DFT results

PET-OMAD-S (machine-learned potential) predicts that NbMoN$_{2}$ [#187] has an elastic constant C$_{44}$ of 250.7 GPa, a ν$_{VRH}$ of 0.248, a polycrystalline longitudinal elastic wave velocity v$_{l}$ of 8.203 km s⁻¹, a transverse sound velocity v$_{t}$ of the polycrystalline aggregate of 4.748 km s⁻¹ and an elastic Debye temperature θ$_{D}$ of 723.3 K. DFT-PBE gives CoSiSb [Pbca] a largest local spin magnetic moment μ$_{spin}$ of 0.000 μB. rVV10 gives Sn2AsBr [Amm2] (at 1.5 GPa) a unit-cell parameter a of 4.272 Å, a lattice parameter b of 4.358 Å, a c-axis lattice parameter of 12.00 Å, a crystal density of 5.833 g/cm3, an average nearest-neighbor distance of 2.860 Å and a minimum distance from Sn to its nearest neighbors of 2.655 Å. HSE06@PBE gives Al$_{3}$P$_{2}$As [#156] (-1.2% [0001] uniaxial strain) a calculated band gap of 2.10 eV. DFT-PBE predicts that MgCdTe$_{2}$ [#123] (-1.5% [001] uniaxial strain) has a lowest zone-centre optic mode frequency (negative when imaginary) of 23.88 cm-1. vdW-DF2 gives Al$_{2}$ScN$_{3}$ [#156] (+1.5% [1-100] uniaxial strain) an electron band mass of 0.81 m_0. DFT-PBEsol gives NaLiTa$_{2}$O$_{6}$ [#146] a formation enthalpy of -2.69 eV per atom. PET-OMAD-S+D3(BJ) (machine-learned potential) predicts that Li8SiO6 [P63cm] (+4.5% shear strain between [11-20] and [1-100]) has a strain energy per atom of 3.076 meV atom⁻¹ and a shear stress of 2.550 GPa. PET-OMat-S+D3(BJ) (machine-learned potential) gives Ba$_{2}$ZrTiO$_{6}$ [#123] (-1.5% [110] uniaxial strain) a volume per atom of 13.8 Å3/atom. EAM (force field) gives Co$_{3}$PtPdNi [#25] an isotropic shear modulus μ (Hill approximation) of 57.47 GPa, an isotropic Young's modulus in the Voigt–Reuss–Hill (VRH) scheme of 156.7 GPa, a ν$_{VRH}$ of 0.363, a polycrystalline longitudinal elastic wave velocity v$_{l}$ of 4.713 km s⁻¹, a transverse sound velocity v$_{t}$ of the polycrystalline aggregate of 2.183 km s⁻¹ and an elastic Debye temperature θ$_{D}$ of 316.9 K. DFT (LDA) predicts that MgSnO$_{2}$ [#25] (remark: doubtful: it includes the strain energy of another functional's geometry) has a formation enthalpy of -1.82 eV per atom. DFT-PBE predicts that Ru$_{2}$CoPtSi$_{8}$ [#166] has a volume per atom of 14.9 Å3/atom. PBE+D3(BJ) predicts that InGa$_{3}$Se$_{2}$S$_{2}$ [#156] (+2% (0001) biaxial strain) has a calculated band gap of 0.53 eV. DFT-PBEsol gives tetragonal Au2ZnGeS4 [I-42m] (at 1.5 GPa) (remark: doubtful) a c-axis lattice parameter of 11.56 Å. DFT-PBEsol predicts that ScAgTi$_{2}$O$_{6}$ [#121] has a calculated E$_{g}$ (direct) of 1.736 eV. PBE+D3 gives rock-salt AgCl [Fm-3m] a calculated E$_{g}$ (direct) of 3.041 eV. In experiments on it, the smallest direct gap is 5.1 eV (roughly, at an unstated temperature, from the absorption edge). DFT (r2SCAN) predicts that K$_{3}$B$_{2}$Nb$_{3}$O$_{12}$ [#157] (+0.8% (0001) biaxial strain) has a calculated band gap of 2.62 eV. PBE+D3(BJ) gives CuInBr$_{4}$ [#156] a magnetic moment per atom of 0.09 μB per atom. DFT (r2SCAN) predicts that BaCdF4 [R-3m] has an electron band mass of 0.53 m_0. DFT-PBE gives natrite (sodium carbonate) (+3.6% biaxial strain parallel to (100), zero out-of-plane strain) a calculated E$_{g}$ (direct) of 3.588 eV. HSE06+D3(BJ)-ATM predicts that In2GaAlS6 [R3] (R3 order with 50% unlike pairs) (remark: doubtful: it includes the strain energy of another functional's geometry) has an energy relative to the R3 ordering with 75% unlike pairs of 1.368 meV atom⁻¹. PET-OMat-S (machine-learned potential) predicts that Ga$_{5}$N$_{2}$As$_{3}$ [#5] (-2% (100) biaxial strain) has a strain energy per atom of 7.785 meV atom⁻¹ and a mean biaxial stress (tension positive) of -3.531 GPa. DFT-PBEsol gives Se [Pm-3m] (+1.2% biaxial strain in the (001) plane) a volume per atom of 22.0 Å3/atom. Measurements on unstrained Se (P21/c) find a volume of 29.81 Å³/atom (299 K, diffraction). DFT-PBEsol gives Ge3C [P-4m2] (remark: without LO-TO splitting) a maximum zone-center phonon frequency (no LO-TO splitting) of 582 cm-1.